First-principles data

Compound & Symmetry & measured & Theory & Mean atomic volume [Å³ per atom] \\
\hline
GaPO₄ & P6₂22 & GaPO4 (P3121): volume = 12.60 Å³/atom (173 K, diffraction) & PBEsol & 15.1 \\